Calculated properties

cubic Y<sub>3</sub>InO (No. 221) / TPSS / atomic volume: 21.6 Å³/atom
tetragonal ReNi<sub>8</sub> (No. 139) / DFT-PBEsol / B<sub>0</sub>: 252 GPa
rhombohedral Ba<sub>3</sub>P<sub>2</sub>S<sub>8</sub> (No. 166) / HLE16 / harmonic average of the effective mass of holes over crystal directions: 1.777 m_0
tetragonal Cs<sub>6</sub>Ag<sub>3</sub>AuI<sub>2</sub> (No. 107) / DFT-r2SCAN / CBM effective mass: 0.36 m_0
rhombohedral Cd<sub>2</sub>Hg<sub>2</sub>Zn<sub>3</sub>Te<sub>7</sub> (No. 160) / PET-OMat-S (machine-learned potential) / lowest Γ-point phonon frequency excluding acoustic modes (imaginary reported as negative): 15.46 cm^-1
tetragonal Ni<sub>2</sub>AuIn (No. 123), in the Pd<sub>2</sub>AuIn lattice / DFT-PBEsol (remark: without LO-TO splitting) / top zone-centre optical mode: 152 cm^-1
ZrGeS3Te (P3m1) / rVV10 / atomic volume: 23.7 Å³/atom
monoclinic YTl<sub>2</sub>BiSe<sub>2</sub>S<sub>2</sub> (No. 10) / SevenNet-0 (machine-learned potential) / B<sub>0</sub>: 38 GPa
wakefieldite (YVO<sub>4</sub>), -4.5% biaxial strain parallel to (001), zero out-of-plane strain / DD-r²SCANH / computed minimum direct band gap: 5.550 eV; vs experiment: YVO4 (I41/amd): optical gap 3.78 eV (at an unstated temperature, by optical absorption, on a single crystal)
cubic Tl<sub>2</sub>VF<sub>6</sub> (No. 225), uniaxial strain ∥ [111]: +1.6%, transverse dimensions constant / DFT-r2SCAN / magnetic moment per atom: 0.11 μ_B/atom
orthorhombic ordered Hf<sub>0.5</sub>Ti<sub>0.5</sub>Ge<sub>2</sub> (No. 38), under biaxial strain of +2.4% in the (001) plane / AM05 / atomic volume: 17.2 Å³/atom
cubic Ta<sub>2</sub>NbPt (No. 225) / PBEsol+DMFT / largest screened d-shell local moment in the paramagnetic phase: 0.000 Bohr magnetons / maximum equal-time d-shell moment: 1.667 Bohr magnetons / quasiparticle mass enhancement: 1.018